{"formula": "FeCoGa intermetallic", "sg": "#107", "xc": "WC", "volume [Å³/atom]": 11.7}
{"formula": "Li5PSe", "sg": "P4/mmm", "xc": "hybrid DFT (HSE06)", "volume [Å³/atom]": 15.0}
{"formula": "Ge1 Li2 Te4 Zn1", "sg": "#121", "xc": "DFT (r2SCAN)", "volume [Å³/atom]": 29.5}
{"formula": "As1 B2 P1", "sg": "#122", "case": "+1.6% uniaxial strain along [001]", "xc": "hybrid DFT (HSE06)", "volume [Å³/atom]": 12.6}
{"formula": "C6H4N2Se", "sg": "#14", "case": "at 1.5 GPa", "xc": "rVV10", "volume [Å³/atom]": 10.9, "observed": "C6H4N2Se (P21/c) at ambient pressure: volume 12.63 Å³/atom (291 K, diffraction)"}
{"formula": "Co3 Ge1 Ni3 Si5", "sg": "#25", "xc": "PET-OMat-S (machine-learned potential)", "volume [Å³/atom]": 11.7}
{"formula": "Ta2NiAs (tantalum nickel arsenide)", "sg": "#11", "xc": "MACE-MPA-0 (machine-learned potential)", "volume [Å³/atom]": 15.2}
{"formula": "CsRbLa2O4 (cesium rubidium lanthanum oxide)", "sg": "#187", "case": "-1% uniaxial strain along [1-100]", "xc": "DFT (LDA)", "volume [Å³/atom]": 19.2}
{"formula": "4H-ZnS", "xc": "DFT (r2SCAN)", "volume [Å³/atom]": 19.6, "observed": "volume 19.81 Å³/atom (4-layer polytype, diffraction)"}
{"formula": "In2GaN3 (indium gallium nitride)", "sg": "#115", "xc": "vdW-DF3-opt2", "volume [Å³/atom]": 14.2}
{"formula": "BaCo4InO7 (barium cobalt indium oxide)", "sg": "#216", "xc": "DFT (r2SCAN)", "volume [Å³/atom]": 13.1}
{"formula": "rhombohedral graphite (C)", "sg": "R-3m", "case": "-1.2% uniaxial strain along [1-100]", "xc": "rev-vdW-DF2", "remark": "doubtful: the cells may differ in a second way, such as a distortion that only some of them made, so their differences needn't come from the stated change", "volume [Å³/atom]": 8.7, "observed": "unstrained C (R-3m): volume 8.74 Å³/atom (diffraction)"}
{"formula": "PdO2F", "sg": "C2221", "case": "+1.5% biaxial strain in the (010) plane", "xc": "r2SCAN+SOC", "volume [Å³/atom]": 11.8}
{"formula": "Ca3Zn2Ga", "sg": "P-3m1", "case": "+1% biaxial strain in the (10-10) plane", "xc": "DFT (PBEsol)", "volume [Å³/atom]": 23.9}
{"formula": "CaMg6Lu", "sg": "P-6m2", "xc": "DFT (PBEsol)", "volume [Å³/atom]": 24.8}
{"formula": "As1 P1 Zn1", "sg": "#156", "xc": "DFT (LDA)", "volume [Å³/atom]": 16.8}
{"formula": "C2 Hg1 N2 Se2", "sg": "#14", "xc": "r2SCAN+D3(BJ)-ATM", "volume [Å³/atom]": 21.5}
{"formula": "Cd3 Se2 Sn2 Te3", "sg": "#12", "case": "+1.5% biaxial strain in the (001) plane", "xc": "DFT (r2SCAN)", "volume [Å³/atom]": 28.4}
{"formula": "Cd3SeTe2", "sg": "C222", "xc": "PET-OMAD-S (machine-learned potential)", "volume [Å³/atom]": 28.5}
{"formula": "CsNa2Bi intermetallic", "sg": "#59", "xc": "DFT (PBEsol)", "volume [Å³/atom]": 39.8}
{"formula": "C18H10Cl2N2O4", "sg": "#14", "xc": "rVV10", "remark": "doubtful: the cell isn't fully relaxed", "volume [Å³/atom]": 10.1, "observed": "volume 10.73 Å³/atom (300 K, diffraction)"}
{"formula": "VTiNbS6 (vanadium titanium niobium sulfide)", "sg": "#8", "case": "-1.5% uniaxial strain along [010]", "xc": "rev-vdW-DF2", "volume [Å³/atom]": 18.2}
{"formula": "TmAgSe2 (thulium silver selenide)", "sg": "#113", "xc": "MACE-MPA-0 (machine-learned potential)", "volume [Å³/atom]": 24.1}
{"formula": "MgCdHg2Se4 (magnesium cadmium mercury selenide)", "sg": "#121", "case": "+2% biaxial strain in the (110) plane", "xc": "hybrid DFT (HSE06)", "volume [Å³/atom]": 29.2}
{"formula": "Mn3Si (manganese silicide)", "sg": "#223", "xc": "HISS", "remark": "doubtful", "volume [Å³/atom]": 16.0, "observed": "Mn3Si (Fm-3m): volume 11.71 Å³/atom (diffraction)"}
{"formula": "C6H18SSi2", "sg": "#15", "case": "at 6 GPa", "xc": "r2SCAN+D3(BJ)", "volume [Å³/atom]": 7.4, "observed": "C6H18SSi2 (C2/c) at ambient pressure: volume 10.43 Å³/atom (100 K, diffraction)"}
{"formula": "Al4 As3 N1", "sg": "#25", "xc": "DFT (r2SCAN)", "volume [Å³/atom]": 19.0}
{"formula": "Y3Li4Ge4 (yttrium lithium germanide)", "sg": "#71", "xc": "HISS", "volume [Å³/atom]": 18.6}
{"formula": "RuPtNi4Si6 (ruthenium platinum nickel silicide)", "sg": "#25", "xc": "SevenNet-l3i5 (machine-learned potential)", "remark": "doubtful: it relaxed to a cell whose proportions differ from the given one's by over 8%", "volume [Å³/atom]": 12.2}
{"formula": "Mg2NbO3 (magnesium niobium oxide)", "sg": "#164", "xc": "DFT (r2SCAN)", "volume [Å³/atom]": 9.7}
{"formula": "Mo2Ir3Ni3 intermetallic", "sg": "#187", "xc": "DFT (r2SCAN)", "volume [Å³/atom]": 13.3}
{"formula": "RbKBa2P2 (rubidium potassium barium phosphide)", "sg": "#115", "xc": "DFT (r2SCAN)", "volume [Å³/atom]": 38.2}